First-principles data

According to r²SCANh, ScAl3N4 (space group Amm2) has a calculated least direct gap of 4.41 eV, a density of 3.33 g/cm³ and an energy above competing phases of 208 meV/atom.
According to HSE06 hybrid DFT, NaGe2N3 (space group Cmc2_1, orthorhombic) has a calculated least direct gap of 4.13 eV and a calculated band gap with spin-orbit coupling of 4.01 eV.
According to HSE06+D3, Cd2SbBr (space group I-42d, tetragonal) has a calculated least direct gap of 1.34 eV, a calculated band gap with spin-orbit coupling of 1.18 eV, a density of 5.33 g/cm³ and an energy above competing phases of 116 meV/atom.
At the HSEsol level, Ag2GaBSe4 (space group I-4, tetragonal) shows a calculated least direct gap of 1.96 eV, a calculated band gap with spin-orbit coupling of 1.90 eV, a density of 5.97 g/cm³ and an energy above competing phases of 11 meV/atom.
At the HSE06 hybrid DFT level, NbBO4 (space group I41/amd) shows a calculated least direct gap of 4.27 eV.
According to HSE06 hybrid DFT, Ba3Sc(BO3)3 (space group R-3) has a calculated least direct gap of 6.34 eV and a calculated band gap with spin-orbit coupling of 6.26 eV.
At the HSE06 hybrid DFT level, copper barium tin selenide (BaCu2SnSe4) (space group Ama2, orthorhombic) shows a calculated least direct gap of 1.53 eV and a calculated band gap with spin-orbit coupling of 1.46 eV. Experiment gives it a band gap of 1.72 eV (orthorhombic) and a band gap of 1.72 eV (powder).
At the HSE06 hybrid DFT level, Sr3PbI8 (space group P6_3mc, hexagonal) shows a calculated least direct gap of 4.29 eV and a calculated band gap with spin-orbit coupling of 3.30 eV.
According to HSE06 hybrid DFT, eulytine-type BGO has a calculated least direct gap of 5.01 eV. As measured, it has a band gap of 4.1 eV (eulytite, 298 K, approximate value).
According to HSE06 hybrid DFT, AgIrS2 (space group P2_1/m, monoclinic) has a calculated least direct gap of 2.09 eV.
At the HSE06+D3 level, ZnC2Se2O6F6 (space group R-3, rhombohedral) shows a calculated least direct gap of 5.98 eV, a calculated band gap with spin-orbit coupling of 5.71 eV, a density of 3.12 g/cm³ and an energy above competing phases of 408 meV/atom.
According to HSE06 hybrid DFT, BaLa2PdO5 (space group P4/mbm) has a calculated least direct gap of 4.30 eV.
At the r²SCANh level, LuCuTe2 (space group P3m1, trigonal) shows a calculated least direct gap of 2.32 eV, a calculated band gap with spin-orbit coupling of 1.17 eV, a density of 7.46 g/cm³ and an energy above competing phases of 29 meV/atom.
At the HSE06 hybrid DFT level, YMoN3 (space group C2/c, monoclinic) shows a calculated least direct gap of 3.20 eV, a calculated band gap with spin-orbit coupling of 3.01 eV, a density of 5.02 g/cm³ and an energy above competing phases of 1 meV/atom.
At the HSE06 hybrid DFT level, MgCd4S5 (space group I-4m2, tetragonal) shows a calculated least direct gap of 2.48 eV and a calculated band gap with spin-orbit coupling of 2.45 eV.
According to HSE06 hybrid DFT, lithium chromium titanate (LiCrTiO4) (space group Imma, orthorhombic) has a calculated least direct gap of 3.63 eV.